compound & symmetry & case & experimental value & functional & remark & result \\
\hline
monoclinic Cd$_3$SeTe$_2$ & #15 & - & - & r2SCAN & - & density of states within about 0.4 eV of the Fermi level 0.247 states/eV per atom \\
monoclinic InAlSe$_3$ & #12 & under 6 GPa & - & LDA & - & calculated smallest direct gap 0.500 eV \\
KRbMg2As2 & P4mm & - & - & PET-OMAD-S (machine-learned potential) & - & elastic constant C44 12.57 GPa; Poisson's ratio (Hill average) 0.227; longitudinal speed of sound in a polycrystal 3.842 km/s; transverse speed of sound in a polycrystal 2.284 km/s; elastic Debye temperature 250.0 K \\
Rb2TaNbS6 & Imm2 & - & - & HISS+SOC & doubtful & electron effective mass 0.85 m_e \\
hexagonal Mg$_5$In & #189 & - & - & PBEsol & - & resistivity at 300 K 7.4 μΩ cm \\
monoclinic ordered Sc$_2$S$_{0.5}$Se$_{2.5}$ & #12 & - & - & HSE06 & - & volume 23.8 Å³/atom \\
Sc3Al & I4/mmm & - & - & AM05 & - & volume 21.1 Å³/atom \\
tetragonal ZnGa$_2$SiAs$_4$ & #121 & ε$_{biax}$ = +2% in the (100) plane & - & HISS & without LO-TO splitting & highest zone-center phonon 399 cm-1 \\
orthorhombic MnFe$_2$ & #63 & - & - & HSE06 & - & bulk modulus 348 GPa \\
tetragonal ZnTlAlS$_4$ & #82 & - & - & PBEsol & - & electron effective mass 0.21 m_e \\
CaAg2Se4 & I41/a & - & - & r2SCAN & - & formation energy -0.60 eV/atom \\
WSSe & C2/m & - & WSSe (P3m1): optical gap = 1.9 eV (film, 1 layer, 0 K, photoluminescence) & optPBE-vdW & - & calculated band gap 0.00 eV \\